Simulation summary

SnSi4C5 in No. 119 by PBE => calculated Eg 1.14 eV
vanadium niobium oxide (VNbO4) in No. 44, (1 0 0) surface, 5.9 Å thick by PBEsol => calculated Eg 0.00 eV
Li2PdPt2SN8 in C2/m by PBE => calculated Eg 0.00 eV
GeSi3C4 in Cm, (010) surface, 4.3 Å film by PBE (remark: doubtful: the gap is so narrow that the bands may be crossed or inverted) => calculated Eg 0.04 eV
CuPt-ordered AlInP2 by PBEsol+D3(BJ) => calculated Eg 1.24 eV [expt.: Al0.5In0.5P (alloy, F-43m): smallest direct gap = 2.61 eV (film, 6e+17 carriers per cm³, p-type cladding layer in laser structure, photoreflectance)]
potassium sodium chloride (K4NaCl5) in No. 87, (0 0 1) surface, 9.2 Å thick by HSE06@PBE => calculated Eg 6.24 eV
silver copper indium sulfide (AgCuIn2S4) in No. 82 by HSE06 => calculated Eg 1.24 eV
1T-CoTe2, 2D slab, 1 monolayer by LDA => calculated Eg 0.00 eV [expt.: bulk CoTe2 (Pnnm): band gap = 0 eV (a metal, no gap)]
zinc-blende AlP in No. 216, (1 1 0) surface, 3.9 Å thick by revPBE+D3(BJ) => calculated Eg 2.32 eV [expt.: bulk AlP (F-43m): band gap = 2.5 eV]
intermetallic Ta2WRu in No. 123, (1 1 0) surface, 11.2 Å thick by PBE => calculated Eg 0.00 eV
lithium niobium oxide (LiNbO3) in No. 15 by WC => calculated Eg 3.57 eV [expt.: LiNbO3 (R3c): band gap = 4.0 eV (approximate value)]
Y2Re4SiGeC2 in Amm2 by TPSS => calculated Eg 0.00 eV
AlInN2 in R3m, (11-20) surface, 6.6 Å film by HSE06@PBE => calculated Eg 2.03 eV [expt.: Al0.5In0.5N (alloy, wurtzite, P63mc): optical gap = 2.56 eV (film, sputtered on sapphire, degenerate n-type 10^20-10^21 cm-3, Burstein-Moss shifted)]
Si2CGe in No. 156 by rev-vdW-DF2 => calculated Eg 0.00 eV
Ga3Al2P5 in R3m, (11-20) surface, 7.7 Å film by PBEsol => calculated Eg 1.16 eV
Sb2Se2Te, 2D slab by PBE+D3 => calculated Eg 0.74 eV
scandium indium gallium oxide (Sc2InGaO6) in No. 146 by PBE => calculated Eg 3.32 eV
CO2 in P6222 by r²SCAN => calculated Eg 6.95 eV
zinc-blende SiGe in No. 216, (1 1 0) surface, 15.9 Å film with H-terminated surfaces by HSE06@PBE => calculated Eg 1.50 eV [expt.: Si0.5Ge0.5 (alloy, amorphous): optical gap = 1.43 eV (film, hydrogenated a-Si,Ge:H, about 50 at.% Ge, magnetron sputtered, Tauc plot)]
thorium iron rhenium boride (Th2FeReB8) in No. 38 by r²SCAN => calculated Eg 0.00 eV
Al2GaInSb2As2 in No. 6 by HSE06@PBE => calculated Eg 0.72 eV
SnGeSi4O12 in C2 by LDA => calculated Eg 3.56 eV
SnPb2Se2Te in No. 44 by PBE => calculated Eg 0.00 eV
indium vanadium carbide (InVC2) in No. 160, (11-20) surface, 10.2 Å thick by PBEsol => calculated Eg 0.31 eV